Benchmark for filled skutterudite LaPt4Ge12

### Lattice constant a
| source | value | notes |
|---|---|---|
| lab | 8.623 Å | filled skutterudite |
| r2SCAN meta-GGA | 8.659 Å | calculated |

### Superconducting temperature
| source | value | notes |
|---|---|---|
| lab | 8.2 K | by resistivity and heat capacity, on a single crystal |
| lab | 8.27 K | filled skutterudite |
| r²SCAN, by Allen and Dynes formula | 12 K | calculated |
| r2SCAN meta-GGA | 12 K | calculated |
| r²SCAN, by McMillan's formula | 11 K | calculated |

### Band gap
| source | value | notes |
|---|---|---|
| lab | 0 eV | a metal, no gap |
| r2SCAN meta-GGA | 0.00 eV | calculated |